ScN (P-6m2); r2SCAN; cell volume per atom: 12 A^3/atom [lab value: ScN (Fm-3m): volume 11.46 Å³/atom (diffraction)]
ScZrN (#187), +0.75% biaxial strain in the (11-20) plane; HSE06; cell volume per atom: 16 A^3/atom